{"compound": "Rb₂S (rubidium sulfide)", "space_group": "#194", "system": "on the lattice of K2S", "method": "GW (G0W0 from LDA)", "calculated Eg^dir [eV]": 4.541}
{"compound": "Cu₂ClBr", "space_group": "#156", "method": "SevenNet-l3i5 (machine-learned potential)", "lowest q = 0 optical phonon frequency ν_opt (minus sign if imaginary) [1/cm]": 32.91}
{"compound": "Fe₂CoNiB₄", "space_group": "#6", "system": "-1% biaxial strain in the (100) plane", "method": "DFT (PBEsol)", "atomic volume [Å³ per atom]": 7.6}
{"compound": "Sr3Zr2HfO9", "space_group": "P-3m1", "system": "on the lattice of Ba3Zr2HfO9", "method": "PW91", "calculated Eg^dir [eV]": 3.463}
{"compound": "Mg₂CuZnO₄", "space_group": "#99", "method": "MACE-MPA-0 (machine-learned potential)", "Voigt–Reuss–Hill shear modulus [GPa]": 63.91, "E_VRH [GPa]": 169.2, "C11 [GPa]": 290.2, "C12 [GPa]": 83.07, "C13 [GPa]": 137.9, "C33 [GPa]": 170.5}
{"compound": "Ta₅Nb", "space_group": "#10", "system": "-2.4% uniaxial strain along [001]", "method": "PET-MAD-S 1.6 (machine-learned potential)", "atomic volume [Å³ per atom]": 18.1}
{"compound": "AlB₃N₃Sb", "space_group": "#25", "method": "r2SCAN+D3(BJ)", "mass density [g/cm^3]": 3.622, "nearest-neighbor distance averaged over all atoms [Å]": 1.583, "unit-cell edge length a [Å]": 2.846, "b-axis lattice constant [Å]": 6.731, "c-axis lattice parameter [Å]": 5.342, "⟨dNN⟩ (Sb site, 3-fold coordination) [Å]": 2.007}
{"compound": "GaS (gallium(II) sulfide)", "system": "two-dimensional (2D) nanosheet, -1.2% biaxial strain in its plane", "method": "DFT (PBE)", "electron affinity (EA) [eV]": 3.74}
{"compound": "HfGeO₄ (hafnium germanate)", "space_group": "#65", "experimental value": "HfGeO4 (I41/a): volume 10.34 Å³/atom (diffraction)", "method": "DFT (PBE)", "atomic volume [Å³ per atom]": 11.3}
{"compound": "rock-salt lanthanum monosulfide", "method": "MACE-MPA-0 (machine-learned potential)", "Voigt–Reuss–Hill shear modulus [GPa]": 39.33, "E_VRH [GPa]": 101.6, "C11 [GPa]": 187.8, "C12 [GPa]": 28.07, "C44 [GPa]": 23.44, "Poisson's ratio (Hill)": 0.292}
{"compound": "FePtNi₂", "space_group": "#164", "method": "PET-OMat-S (machine-learned potential)", "C44 [GPa]": 57.67, "Poisson's ratio (Hill)": 0.340, "longitudinal wave velocity of the polycrystalline aggregate [km/s]": 4.922, "isotropic aggregate VS [km/s]": 2.425, "elastic-constant Debye temperature TD [K]": 348.9}
{"compound": "Ga₂Al₅BN₈", "space_group": "#156", "method": "SevenNet-0 (machine-learned potential)", "heat of formation [eV atom⁻¹]": -1.07}
{"compound": "YScGaN3", "space_group": "I4mm", "method": "DFT (PBE)", "mass density [g/cm^3]": 5.453, "nearest-neighbor distance averaged over all atoms [Å]": 2.150, "unit-cell edge length a [Å]": 3.242, "c-axis lattice parameter [Å]": 14.23, "⟨dNN⟩ (Ga site, 6-fold coordination) [Å]": 2.341}
{"compound": "TiZr₂S₆", "system": "two-dimensional (2D) nanosheet, +2.4% uniaxial strain in its plane, at right angles to a shortest lattice vector, other dimensions held", "method": "LDA (VWN)", "calculated Eg^dir [eV]": 0.570}
{"compound": "InScO3", "space_group": "P63/mmc", "system": "at 3 GPa", "method": "DFT (PBEsol)", "remark": "without LO-TO splitting", "highest optical phonon frequency at Γ [1/cm]": 652}
{"compound": "Hf4TiC2N3", "space_group": "R3m", "method": "r2SCAN meta-GGA", "atomic volume [Å³ per atom]": 11.6}